| Crystal | Space group | Case | Method | Remark | Highest zone-center phonon frequency [cm⁻¹] | expt. |
|---|---|---|---|---|---|---|
| PtNiCu2 | R3m | - | EAM (force field) | without LO-TO splitting | 277 | - |
| LiBaF3 (lithium barium fluoride) | Pm-3m | - | MACE-MPA-0+D3(BJ) (machine-learned potential) | without LO-TO splitting | 380 | - |
| AlGaO3 | R3c | +1.2% biaxial strain in the (0001) plane | DFT-r2SCAN | without LO-TO splitting | 712 | - |
| CsCuBr3 (cesium copper tribromide) | P6_3/mmc | - | PET-OMat-S (machine-learned potential) | without LO-TO splitting | 162 | - |
| NaTi2CAs | P4mm | - | DFT-PBEsol | without LO-TO splitting | 595 | - |
| Mo2Ru5Co | Amm2 | - | MACE-MPA-0 (machine-learned potential) | without LO-TO splitting | 190 | - |
| Sb2Te3 (antimony telluride) | R-3m | at 8 GPa | PET-OMAD-S+D3(BJ) (machine-learned potential) | without LO-TO splitting | 190 | Sb2Te3 (rhombohedral layered tetradymite type, R-3m) at ambient pressure: highest zone-centre phonon 165.3 cm⁻¹ (single crystal, 300 K, Raman spectroscopy) |
| Ga5N4As | R3m | - | GFN1-xTB (tight binding) | without LO-TO splitting | 471 | - |